DFT results

Q: What does DFT (PBEsol) give for CaPb2Ti3O9 (P4mm, #99)?
A: The calculated band gap is 1.78 eV.

Q: What does revPBE give for orthorhombic tridymite (silicon dioxide) (C2221, #20) (+1.5% biaxial strain in the (001) plane, other dimensions held)?
A: The calculated band gap is 6.43 eV.
As measured, SiO2 (P3221) has an optical gap of 8.5 eV (the onset of absorption, not the exciton's peak, at 80 K, by optical absorption, on a single crystal).

Q: What does HSE06 hybrid DFT give for Pb5SSe4 (I4/mmm)?
A: The calculated band gap is 0.67 eV.

Q: What does DFT-LDA give for LaIr3 (R-3m, #166)?
A: The calculated band gap is 0.00 eV.
When it is measured, the band gap is 0 eV (a metal, no gap).

Task: estimate the PBE0@PBE result for a two-dimensional (2D) nanosheet of ordered InTe0.5Se0.375S0.125.
Answer: calculated band gap 2.44 eV

Q: What does PBEsol0 give for coccinite (mercury(II) iodide) (+2.4% biaxial strain in the (001) plane, other dimensions held)?
A: The calculated band gap is 2.56 eV.
In the lab, unstrained HgI2 (tetragonal (red), P42/nmc) shows a band gap of 2.1 eV (single crystal).

Q: What does HSE06@PBE give for Ga2AlAs3 (Imm2, #44) (+1.6% uniaxial strain along [010], other dimensions held)?
A: The calculated band gap is 1.46 eV.

Q: What does DFT-LDA give for MgGeO3 (magnesium metagermanate) (P4mm, #99) (at 1 GPa)?
A: The calculated band gap is 1.25 eV.
Experimentally, MgGeO3 (Pbca) at ambient pressure has an optical gap of 5.68 eV (polycrystal, 295 K, diffuse reflectance).

Task: estimate the PBE0@PBE result for GaInO3 (Cm, #8).
Answer: calculated band gap 3.40 eV
Experimentally, GaInO3 (β-Ga2O3 type, C2/m) has a band gap of 3.3 eV (approximate).

Task: estimate the rev-vdW-DF2 result for ordered W0.5Mo0.5Se0.75Te1.25 (P3m1, #156).
Answer: calculated band gap 0.25 eV

Q: What does r2SCAN meta-GGA give for LiBaLaTeO6 (F-43m, #216)?
A: The calculated band gap is 3.92 eV.

Task: estimate the HSE06+D3(BJ)-ATM result for Sc5AlN6 (P-6m2).
Answer: calculated band gap 1.88 eV

Task: estimate the GW (G₀W₀@PBE) result for YNbO4 (yttrium niobate) (Cmmm, #65) (at 2.5 GPa).
Answer: calculated band gap 3.54 eV
Experiment gives YNbO4 (monoclinic fergusonite, C2/c) at ambient pressure a band gap of 4.55 eV (powder, UV-vis diffuse reflectance).

Q: What does DFT (PBEsol) give for Zn4GeBr4 (P-43m, #215)?
A: The calculated band gap is 0.00 eV.

Task: estimate the HSE06@PBE result for ZnGa6SiN8 (P-42m, #111).
Answer: calculated band gap 3.13 eV

Q: What does vdW-DF-cx give for ordered In0.25Ga0.75Te0.5Se0.5 (P3m1, #156)?
A: The calculated band gap is 0.35 eV.

Task: estimate the DFT (PBE) result for Sc2RuAlO6 (C2/m, #12) (at 12 GPa).
Answer: calculated band gap 0.00 eV

Q: What does HSE06@PBE give for LiHZnP2O7 (P-1, #2)?
A: The calculated band gap is 6.45 eV.

Task: estimate the DFT (PBE) result for RuMo3Si8 (Cmmm) (-2% uniaxial strain along [010]).
Answer: calculated band gap 0.00 eV

Q: What does r2SCAN meta-GGA give for Rh (Fm-3m) (at 15 GPa)?
A: The calculated band gap is 0.00 eV.
Experimentally, Rh (Fm-3m) at ambient pressure has a band gap of 0 eV (a metal, no gap).

Q: What does PBE0@PBE give for GeC (germanium carbide) (P63mc, #186) (on the lattice of SiC)?
A: The calculated band gap is 3.79 eV.

Q: What does HSE06 hybrid DFT give for In2GaAsSb2 (P3m1, #156)?
A: The calculated band gap is 0.00 eV.

Task: estimate the HSE06 hybrid DFT result for MoSSe (P-6m2, #187) (-0.75% biaxial strain in the (0001) plane).
Answer: calculated band gap 1.29 eV
When MoSSe (P3m1) is measured, the band gap is 1.96 eV (film, 1 layer, 13 K, scanning tunnelling spectroscopy).

Q: What does HSE06@PBE give for ordered WTe1.75S0.25 (Cm, #8)?
A: The calculated band gap is 1.04 eV.